Computed values

formula & symmetry & system & theory & computed smallest direct gap [eV] & measured \\
\hline
tetragonal lanthanum niobate & - & (001) in-plane biaxial strain of +1% & hybrid DFT (HSE06) & 5.732 & unstrained LaNbO4 (monoclinic fergusonite, C2/c): band gap 4.35 eV (powder, UV-vis diffuse reflectance) \\
In2AuCl3 & P-3m1 & - & GW (G0W0@PBE) & 2.027 & - \\
CaCu$_2$ZrS$_4$ & Pc & - & hybrid DFT (HSE06) & 1.922 & - \\
SrCaHfTiO$_6$ & F$\bar{4}$3m & - & DFT (r2SCAN) & 3.016 & - \\
Y$_3$Si$_6$N$_{11}$ & P4bm & at 3 GPa & GFN1-xTB (tight binding) & 0.540 & - \\
SrBi$_2$O$_6$ & P$\bar{3}$1m & uniaxial strain ε = +3% along [0001] & SCAN & 2.022 & - \\
SnSi$_4$C$_5$ & R3m & (0001) in-plane biaxial strain of +1.5% & hybrid DFT (HSE06) & 3.469 & - \\
Ga$_4$P$_2$AsSb & Amm2 & uniaxial strain ε = +3% along [100] & hybrid DFT (HSE06) & 0.928 & - \\
HfS$_2$ (hafnium disulfide) & - & sheet & HSE06@PBE & 3.181 & - \\
InGa5N6 & Cm & - & HSE06@PBE & 2.219 & - \\
zinc-blende GaAs & F-43m & +2% uniaxial strain along [111] & HSE06@PBE & 1.068 & unstrained GaAs (cubic, F-43m): band gap 1.4 eV (298 K) \\
MoSSe & - & sheet, +1.6% uniaxial strain in its plane, at right angles to a shortest lattice vector, other dimensions held & GFN1-xTB (tight binding) & 1.280 & - \\
MgCdZn2O4 & Amm2 & - & GW (G0W0@PBEsol) & 1.613 & - \\
CuIn$_5$Se$_8$ & P$\bar{4}$2m & (001) in-plane biaxial strain of +2% & HSEsol & 1.000 & CuIn5Se8 (P-42m): band gap 1.32 eV (film) \\
GaAl$_3$N$_4$ & P$\bar{4}$3m & (001) in-plane biaxial strain of -2% & HSE06@PBE & 4.570 & Al0.75Ga0.25N (alloy, wurtzite, P63mc): band gap 5.25 eV (film, 300 K, deep-UV photoluminescence) \\
cubic perovskite cesium lead iodide & - & - & DFT (PBEsol) & 1.204 & - \\